Calculated properties

compound & space group & system & method & remark & result & expt. \\
\hline
BaMg4 & I4/mmm & on the lattice of BaAl4 & PBEsol & - & electronic DOS in a window of about ±0.2 eV centered on the Fermi energy 1.060 states/eV per atom & - \\
orthorhombic BaPbHfZrO$_{6}$ & No. 47 & - & r2SCAN & - & theoretical band gap E$_{g}$ 3.93 eV & - \\
hexagonal InP$_{2}$N$_{3}$ & No. 191 & - & r²SCAN+rVV10 & - & electronic DOS in a window of about ±0.4 eV centered on the Fermi energy 0.200 states/eV per atom & - \\
α-SnO & No. 129 & +1.6% uniaxial strain parallel to [001] & LDA & without LO-TO splitting & highest-frequency Γ mode without LO–TO splitting 472 cm^-1 & - \\
rhombohedral LaNdBi$_{2}$ & No. 166 & (0001) biaxial strain, ε = -3% & PET-OMat-S (machine-learned potential) & - & cell volume per atom 34.8 Å³ per atom & - \\
CuInSe$_{2}$ & - & sheet, with the lattice vectors of CuInTe$_{2}$ & SCAN & - & theoretical band gap E$_{g}$ 0.99 eV & - \\
dhcp Al & P63/mmc & - & LDA & - & cell volume per atom 16.0 Å³ per atom & Al (Fm-3m): volume 16.41 Å³/atom (diffraction) \\
Y2ScInN4 & I-4m2 & - & PBE & - & hole effective mass (harmonic mean over directions) 0.423 m_e & - \\
orthorhombic Ti$_{2}$SnGeO$_{8}$ & No. 35 & with the lattice vectors of Si$_{2}$SnGeO$_{8}$ & PBEsol & - & hole effective mass (harmonic mean over directions) 1.441 m_e & - \\
monoclinic KAgH$_{2}$O$_{2}$ & No. 6 & - & PBE & doubtful & hole effective mass (harmonic mean over directions) 2.778 m_e & - \\
cubic YSb & No. 216 & - & PBEsol & - & isotropic shear modulus μ (Hill approximation) 2.22 GPa; Hill-averaged Young's modulus 6.54 GPa; ΔE relative to the B1 phase 646.0 meV/atom; polycrystalline Poisson's ratio ν (Hill average) 0.473; longitudinal acoustic velocity (polycrystalline average) 3.152 km s⁻¹ & - \\
trigonal TiSn$_{2}$S$_{3}$Se$_{3}$ & No. 156 & (0001) biaxial strain, ε = -2.25% & PET-OMat-S+D3(BJ) (machine-learned potential) & - & cell volume per atom 22.2 Å³ per atom & - \\
cubic Fe$_{3}$HgC & No. 221 & - & PBE & - & theoretical band gap E$_{g}$ 0.00 eV & - \\
hexagonal HfZrN$_{2}$ & No. 187 & with the lattice vectors of HfTiN$_{2}$ & PBEsol & - & mean NN distance 2.185 Å; average distance from the Zr site to its 6 nearest neighbors 2.192 Å & - \\
monoclinic GeSiN$_{2}$O & No. 8 & - & PBEsol & - & shortest Si nearest-neighbour distance 1.638 Å; longest Si bond length in the first coordination shell 1.743 Å & - \\
orthorhombic NbMoTiVSi$_{4}$ & No. 25 & - & PBEsol & - & electronic DOS in a window of about ±0.2 eV centered on the Fermi energy 0.546 states/eV per atom & - \\
monoclinic ZrTiSn$_{2}$Te$_{8}$ & No. 10 & (100) biaxial strain, ε = +1.6% & r²SCAN+rVV10 & - & electronic DOS in a window of about ±0.4 eV centered on the Fermi energy 0.473 states/eV per atom & - \\
monoclinic Ga$_{2}$InBN$_{4}$ & No. 6 & - & PBEsol & - & density ρ 6.162 g/cm3; mean NN distance 1.778 Å; lattice parameter a 5.121 Å; b 3.116 Å; lattice parameter c 5.422 Å; angle β between the conventional lattice vectors a and c 90.41 deg & - \\
orthorhombic HfO$_{2}$ & No. 29 & (001) biaxial strain, ε = +3% & PBEsol & - & energy relative to the unstrained structure 26.39 meV/atom; direction-averaged in-plane stress σ$_{ip}$ (positive for tension) 12.18 GPa & - \\
trigonal TiSnSe$_{4}$ & No. 156 & - & r2SCAN & doubtful: the gap is so narrow that the bands may be crossed or inverted & theoretical band gap E$_{g}$ 0.14 eV & - \\
AuAg7InBi & Pm & - & MACE-MPA-0 (machine-learned potential) & without LO-TO splitting & highest-frequency Γ mode without LO–TO splitting 144 cm^-1 & - \\
hexagonal TiAl & No. 187 & -3% biaxial strain parallel to (0001), zero out-of-plane strain & EAM (force field) & - & energy relative to the unstrained structure 19.36 meV/atom; direction-averaged in-plane stress σ$_{ip}$ (positive for tension) -6.883 GPa & - \\
rhombohedral LaAlO$_{3}$ & No. 167 & - & PBEsol & - & lowest optical-branch frequency at the BZ center (negative for an imaginary mode) 27.51 cm^-1; average electronic part of the relative permittivity 4.755; long-wavelength refractive index n$_{∞}$ averaged over polarisation directions 2.181; extraordinary minus ordinary refractive index -0.018 & electronic permittivity 4.51 (perovskite, single crystal, FTIR reflectivity with factorized TO-LO fit), refractive index 2 (at 1240 nm, spectroscopic ellipsometry) \\
M'-YTaO$_{4}$ & No. 13 & (100) biaxial strain, ε = +1.5% & PBEsol & - & lattice parameter a 5.054 Å; b 5.503 Å; lattice parameter c 5.366 Å; density ρ 7.482 g/cm3; mean NN distance 1.982 Å; shortest O nearest-neighbour distance 1.877 Å & YTaO4 (M' monoclinic, P2/c): density 7.55 g/cm³ (lightly doped phosphor); YTaO4 (P2/c): a = 5.109, c = 5.296 Å (powder, synchrotron X-ray diffraction, on the paper's own axes) \\